Calculations on the (0001) surface plane of Al2B2BaO7 [R32, rhombohedral] (terminated by a half layer of Ba over O3B, from the bulk band edges) with DFT-HSE06 yield an electron affinity of -1.17 eV. Calculations on the (001) surface plane of CrSbSe3 [Pnma, orthorhombic] (terminated by Se over Sb, from the bulk band edges) with DFT-HSE06 yield an electron affinity of 4.16 eV. With r²SCAN+rVV10, we obtain for the (10-11) surface plane of Br9Cs3Nb2 [P6_3/mmc, hexagonal] (terminated by Br over Cs, from the bulk band edges) an electron affinity of 3.73 eV. Calculations on the (0001) surface plane of S2W [P-6m2, hexagonal] (terminated by S over W, from the bulk band edges) with DFT-HSE06 yield an electron affinity of 3.78 eV. When S2W (R3m) is measured, the electron affinity is 3.62 eV (film, 1 layer, inverse photoemission with UPS). With r²SCAN+rVV10, we obtain for the (010) surface of C6H6CdN10O2S [P-1] (ending in H over half a plane of H and O, from the bulk band edges) an electron affinity of 2.27 eV. With DFT-r2SCAN, we obtain for the (010) surface plane of O7P2Ru [P-1, triclinic] (terminated by PO over O and O, from the bulk band edges) an electron affinity of 6.61 eV. Calculations on the (100) surface plane of BaGd2O5Pd [P4/mbm, tetragonal] (terminated by Gd over 2 O, from the bulk band edges) with DFT-HSE06 yield an electron affinity of 0.70 eV. Calculations on the (210) surface of PdP2O6 [Pmna] (ending in half a plane of O over PO, from the bulk band edges) with DFT-HSE06 yield an electron affinity of 5.21 eV. Calculations on the (112) surface of Mg2ZnMoN4 [I-42m] (ending in N over Mg2ZnMo, from the bulk band edges) with DFT-r2SCAN yield an electron affinity of 4.71 eV. Calculations on the (101) surface plane of GaIn3Sb4 [I-42m, tetragonal] (terminated by a half layer of In over Sb, from the bulk band edges) with DFT-HSE06 yield an electron affinity of 4.18 eV. With r²SCAN+rVV10, we obtain for the (001) surface plane of C18H12CuKN2O2 [P-1, triclinic] (terminated by H (out of CH) over H, H (out of CH), C, C, C, C (out of CH), 2 H, C, C (out of CH) and CH, from the bulk band edges) an electron affinity of 2.46 eV. Calculations on the (110) surface plane of CuGaTe4Zn2 [I-42m, tetragonal] (terminated by CuGaTe2 over Zn2Te2, from the bulk band edges) with r²SCAN+rVV10 yield an electron affinity of 3.80 eV. Calculations on the (100) surface plane of Ag2HgS2Se2Sn [C2, monoclinic] (terminated by Ag over Se, from the bulk band edges) with DFT-HSE06 yield an electron affinity of 4.84 eV. With DFT-r2SCAN, we obtain for the (001) surface plane of OS2Y2 [P2_1/c, monoclinic] (terminated by S over S and O, from the bulk band edges) an electron affinity of 3.43 eV. With DFT-HSE06, we obtain for the (100) surface of MgGe2O5 [P-1] (ending in O over Mg, from the bulk band edges) an electron affinity of 4.17 eV. With r²SCAN+rVV10, we obtain for the (010) surface plane of Ba2HoInSe5 [Cmc2_1, orthorhombic] (terminated by Se over InSe, from the bulk band edges) (remark: 4f levels left out) an electron affinity of 4.42 eV. Calculations on the (100) surface plane of CaGa2O4 [Pna2_1, orthorhombic] (terminated by 3 O over CaO, from the bulk band edges) with DFT-HSE06 yield an electron affinity of 2.61 eV. With DFT-r2SCAN, we obtain for the (20-1) surface plane of B2Ba2CdO6 [C2/m, monoclinic] (terminated by O over B, from the bulk band edges) an electron affinity of 1.64 eV. Calculations on the (331) surface of Be2C [Fm-3m] (ending in Be over C, from the bulk band edges) with DFT-r2SCAN yield an electron affinity of 2.78 eV. Calculations on the (010) surface plane of Cl2O3RbSeY [P-1, triclinic] (terminated by O over Cl, from the bulk band edges) with DFT-r2SCAN yield an electron affinity of 2.44 eV. With r²SCAN+rVV10, we obtain for the (001) surface plane of C12H12Br3N2Sb [P-1, triclinic] (terminated by Br over HBr, from the bulk band edges) an electron affinity of 3.14 eV. Calculations on the (001) surface of Sr3Cu2Fe2O5S2 [I4/mmm] (ending in half a plane of Cu over S, from the bulk band edges) with DFT-HSE06 yield an electron affinity of 3.25 eV. Calculations on the (10-1) surface plane of C16H14FeN6S4 [P-1, triclinic] (terminated by S over S (out of CS), C (out of CS), H, C and H3N, from the bulk band edges) with r²SCAN+rVV10 yield an electron affinity of 4.46 eV. Calculations on the (111) surface plane of CrMnO6Y2 [P2_1/c, monoclinic] (terminated by O over 3 O, from the bulk band edges) with DFT-HSE06 yield an electron affinity of 3.77 eV.